Computed values

When CsHoGeSe$_{3}$ (P2$_{1}$/m) is calculated with DFT-HSE06 (remark: 4f levels left out), the calculated band gap is 1.53 eV.
When BaAg3Sn2 (C2/m) is calculated with DFT-r2SCAN, the calculated band gap is 0.00 eV.
When NaCuZr2Se5 (Cmcm) is calculated with DFT-HSE06, the calculated band gap is 1.10 eV.
When K3Y3PaS8 (R-3m) is calculated with r2SCAN+rVV10, the calculated band gap is 0.50 eV.
When HfTiNi2Sn2 (Pm) is calculated with DFT-HSE06, the calculated band gap is 0.53 eV.
When Cu(AsF6)2 (P-1) is calculated with r2SCAN+rVV10, the calculated band gap is 1.36 eV.
We ran DFT-HSE06 on V$_{4}$O$_{7}$F$_{5}$ (P1) and found that its calculated band gap is 2.17 eV.
When Zn$_{2}$SnGeN$_{4}$ (Pmn2$_{1}$) is calculated with DFT-HSE06, the calculated band gap is 1.94 eV.
We ran DFT-HSE06 on half-Heusler YPdBi and found that its calculated band gap is 0.31 eV. Experiment gives it a band gap of 0.1 eV (4.6 K, scanning tunnelling spectroscopy).
We ran DFT-HSE06 on BiInWO6 (P-31c) and found that its calculated band gap is 2.47 eV.
We ran r2SCAN+rVV10 on C$_{6}$H$_{4}$B$_{2}$O$_{4}$ (Pbca) and found that its calculated band gap is 3.99 eV.
When C$_{9}$H$_{16}$N$_{2}$O$_{3}$ (P$\bar{1}$) is calculated with DFT-HSE06, the calculated band gap is 5.35 eV.
We ran DFT-HSE06 on La8Cu3O16 (P1) and found that its calculated band gap is 1.17 eV.
When CaPd$_{2}$Bi (Pmmn) is calculated with DFT-r2SCAN, the calculated band gap is 0.00 eV.
When Rb$_{3}$Mg$_{2}$PaO$_{6}$ (C2/m) is calculated with DFT-HSE06, the calculated band gap is 5.04 eV.
When HgCr2O7 (P32) is calculated with DFT-HSE06, the calculated band gap is 3.20 eV.
We ran DFT-r2SCAN on Sc$_{5}$Co$_{2}$Cu (I4/mcm) and found that its calculated band gap is 0.00 eV.
When Mg$_{2}$TeSe (P4/mmm) is calculated with DFT-HSE06, the calculated band gap is 1.43 eV.
We ran DFT-r2SCAN on Tb$_{6}$Ni$_{2}$Ga (Immm) (remark: 4f levels left out) and found that its calculated band gap is 0.00 eV.
When Ag4Te2SeS5 (Amm2) is calculated with DFT-HSE06, the calculated band gap is 0.00 eV.
When La$_{2}$Pd$_{4}$CuAl$_{3}$ (P$\bar{4}$m2) is calculated with DFT-r2SCAN, the calculated band gap is 0.00 eV.
When Sr$_{2}$CuTaS$_{5}$ (Cmc2$_{1}$) is calculated with DFT-HSE06, the calculated band gap is 0.26 eV.
We ran DFT-HSE06 on BaPrTcN$_{4}$ (P2$_{1}$/m) (remark: 4f levels left out) and found that its calculated band gap is 2.69 eV.
When YMg$_{4}$Cu (Pmma) is calculated with DFT-r2SCAN, the calculated band gap is 0.00 eV.
We ran r2SCAN+rVV10 on Ni2AsSe2 (P63/mmc) and found that its calculated band gap is 0.00 eV.
When RbLiThO3 (Cmcm) is calculated with DFT-HSE06, the calculated band gap is 5.27 eV.
When Ra3Ni2H12 (P-3m1) is calculated with DFT-HSE06, the calculated band gap is 0.00 eV.
When MgWF$_{6}$ (R$\bar{3}$) is calculated with GW (G₀W₀@r2SCAN), the calculated band gap is 4.16 eV.
When Ba4GaNb3O12 (Im-3m) is calculated with DFT-HSE06, the calculated band gap is 0.00 eV.
When Fe3Se4 (I41) is calculated with DFT-HSE06, the calculated band gap is 1.06 eV. In the lab, Fe3Se4 (C2/m) shows a band gap of 0 eV (metallic, no gap).
When Eu$_{3}$Al$_{2}$P$_{4}$ (C2/c) is calculated with DFT-HSE06, the calculated band gap is 0.88 eV.
When Ba2(BO3)I (P-3m1) is calculated with DFT-HSE06, the calculated band gap is 5.22 eV.